First-principles data

Q: What does r²SCAN give for the (150) surface of NbMoB (Cmcm)?
A: The surface energy per unit area is 3.16 J m-2.

Q: What does r²SCAN give for cubic Tb16LiP15 (Im-3m)?
A: The volumetric mass density is 6.73 g/cm³, the energy above the convex hull of competing phases is 31 meV per atom and the DOS at the Fermi level is 0.20 per eV per atom.

Task: estimate the r²SCAN result for triclinic Pt3Ni2(100) surface (P-1).
Answer: surface energy per unit area 1.71 J m-2

Q: What does HSE06+D3 give for Hg3BeSe4 (I-42m)?
A: The theoretical E_gap is 0.89 eV.

Task: estimate the derived from a search for surface states (r2SCAN) result for tetragonal BeZnSi2N4 (I-4) (remark: may differ on a face or cut of like energy).
Answer: surface band gap as a percentage of the bulk gap at the semi-local level 79 %

Q: What does r²SCAN give for hexagonal Bi2CoTm6(21-30) surface (P-62m)?
A: The surface energy per unit area is 0.99 J m-2.

Task: estimate the r2SCAN+rVV10 result for Ti3P-type Nb3Si(110) surface.
Answer: work function φ 3.75 eV

Q: What does r²SCAN give for orthorhombic GaFe14V (Cmmm)?
A: The incompressibility is 166 GPa.

Task: estimate the r²SCAN result for Cs2HfO3 (Cmc21).
Answer: V/N 25.8 Å³/atom

Task: estimate the r²SCAN result for CoS2 (Pa-3).
Answer: formation enthalpy -0.46 eV atom⁻¹
Experimentally, CoS2 (Pa-3) has a formation enthalpy of -153.1 kJ/mol, or -0.5289 eV/atom (298 K).

Task: estimate the HSE result for rock-salt SrO (Fm-3m).
Answer: theoretical smallest direct gap 4.88 eV, theoretical energy gap including spin-orbit interaction 4.77 eV, volumetric mass density 5.03 g/cm³ and energy above the convex hull of competing phases -777 meV per atom
As measured, it has a smallest direct gap of 5.79 eV (NaCl type, single crystal, 2 K, direct gap at X point), a band gap of 5.7 eV and a density of 5.1 g/cm³ (rock-salt).

Q: What does HSE06 with spin-orbit coupling where it matters, at 300 K give for rhombohedral AgNO3 (R3m)?
A: The density of states effective mass for electrons mde with the HSE06 hybrid functional is 1.27 mₑ.

Task: estimate the r²SCAN result for Ho3SbO7 (Cmcm) (remark: 4f moments left out).
Answer: net magnetization 0.00 μ_B/atom

Task: estimate the r²SCAN result for hcp Tc(10-11) surface (P63/mmc).
Answer: work function φ 4.71 eV
When Tc (P63/mmc) is measured, the work function is 4.58 eV (polycrystal).

Q: What does r²SCAN give for monoclinic Au7Cu5 (C2/m)?
A: The formation enthalpy is -0.02 eV atom⁻¹.

Q: What does r2SCAN+rVV10 give for Ca2AlNbO6 (Fm-3m)?
A: The net magnetization is 0.00 μ_B/atom.